DFT results

Within PET-OMat-S (machine-learned potential), GeSb2Se4 (space group I-4m2) (P = 4 GPa) is found to have a volume of 24.9 Å³/atom.
Within MACE-MPA-0 (machine-learned potential), GdIrSi3 (space group I4mm) is found to have a volume of 17.4 Å³/atom.
SrAl2Si2 (space group P-3m1) was studied in PET-MAD-S 1.6 (machine-learned potential), where its volume equals 22.7 Å³/atom.
Within LDA, HAlO2 (space group Cmc21) ((010)-plane biaxial strain: -0.8%) is found to have a volume of 7.4 Å³/atom. Experimentally, unstrained HAlO2 (Cmc21) has a volume of 8.16 Å³/atom (diffraction).